Calculated properties

Calculations on LuBiO3 (R3c) with r2SCANh yield an energy of formation of -2.52 eV per atom.
With DFT (r2SCAN), we obtain for Ti36Si24N (P4/m) (no spin) an energy of formation of -0.83 eV per atom.
With DFT (r2SCAN), we obtain for YBiO3 (R-3) an energy of formation of -2.49 eV per atom.
Calculations on Cs2TiTe3 (Cmcm) with r2SCAN+rVV10 yield an energy of formation of -1.15 eV per atom.
With HSE06+D3, we obtain for triclinic TlBi$_{5}$B$_{10}$O$_{24}$ (P$\bar{1}$) an energy of formation of -2.02 eV per atom.
Calculations on cubic Fe$_{15}$Rh$_{8}$B$_{6}$ (Fm$\bar{3}$m) with DFT (r2SCAN) yield an energy of formation of -0.21 eV per atom.
Calculations on tetragonal tin(II) tungstate (SnWO$_{4}$) (I4$_{1}$/amd) with DFT (r2SCAN) yield an energy of formation of -1.90 eV per atom. In the lab, SnWO4 (phase not stated) shows a formation enthalpy of -1163 kJ/mol (298 K).
With DFT (r2SCAN), we obtain for Hf4AsN4Te (P2/c) an energy of formation of -1.58 eV per atom.
With DFT (r2SCAN), we obtain for Ca4PtO6 (R-3c) an energy of formation of -2.58 eV per atom.
With DFT (r2SCAN), we obtain for tetragonal Lu$_{2}$SnS$_{4}$ (P4$_{1}$2$_{1}$2) an energy of formation of -1.73 eV per atom.
Calculations on rhombohedral Ac$_{2}$CoSi (R3m) with r2SCAN+rVV10 yield an energy of formation of -0.34 eV per atom.
Calculations on tetragonal Y$_{2}$PtN$_{2}$ (I4/mmm) with r2SCAN+rVV10 yield an energy of formation of -1.67 eV per atom.
With DFT-LDA, we obtain for hexagonal CoIr$_{2}$ (P6$_{3}$/mmc) an energy of formation of 0.02 eV per atom.
Calculations on tetragonal TiGe$_{2}$O$_{4}$ (P4$_{2}$/mbc) with DFT (r2SCAN) yield an energy of formation of -2.12 eV per atom.
With DFT (r2SCAN), we obtain for hexagonal Co$_{5}$Ni$_{2}$Sn$_{6}$Sb (P6/mmm) an energy of formation of 0.00 eV per atom.
Calculations on vulcanite cupric telluride (Pmmn) with vdW-DF3-opt2 yield an energy of formation of -0.04 eV per atom. As measured, it has a formation enthalpy of -23.6 kJ/mol (powder, 298 K, emf).
With r2SCAN+rVV10, we obtain for monoclinic CdAsSe$_{2}$Br (C2/m) an energy of formation of -0.49 eV per atom.
Calculations on Ta2O5 (C2) with r2SCAN+rVV10 yield an energy of formation of -2.73 eV per atom. As measured, Ta2O5 (phase not stated) has a formation enthalpy of -489 kcal/mol, or -3.029 eV/atom (298 K).
Calculations on HoRh2P2 (I4/mmm) with DFT (r2SCAN) yield an energy of formation of -1.19 eV per atom.
With DFT (r2SCAN), we obtain for NaSiBO4 (I-4) an energy of formation of -2.72 eV per atom.
With r2SCAN+rVV10, we obtain for tetragonal MgZnSn$_{2}$As$_{4}$ (I$\bar{4}$) an energy of formation of -0.32 eV per atom.
With DFT (r2SCAN), we obtain for orthorhombic Ag$_{2}$CdGeS$_{4}$ (Pmn2$_{1}$) an energy of formation of -0.45 eV per atom.
With r2SCAN+U, we obtain for monoclinic Li$_{9}$NiCo$_{5}$Si$_{5}$O$_{20}$ (Pc) an energy of formation of -2.35 eV per atom.
Calculations on zinc blende ZnO with DFT (r2SCAN) yield an energy of formation of -1.62 eV per atom. Measurements on ZnO (hexagonal, P63mc) find a formation enthalpy of -1.816 eV/atom (298 K).